{"compound": "YF3 (yttrium fluoride)", "space_group": "Pm-3m, No. 221", "method": "HSEsol", "calculated direct gap E_g,dir [eV]": 9.710}
{"compound": "alpha-quartz silica", "method": "HSE06@PBE", "calculated direct gap E_g,dir [eV]": 8.093, "measured": "SiO2 (P42/mnm): optical gap 8.75 eV (single crystal, 290 K, optical absorption threshold)"}
{"compound": "W3SSe5", "system": "sheet", "method": "HSE06@PBE", "calculated direct gap E_g,dir [eV]": 2.138}
{"compound": "YLuTa2O8", "space_group": "C2", "system": "+3% uniaxial strain along [010], other dimensions held", "method": "mBJ", "calculated direct gap E_g,dir [eV]": 5.501}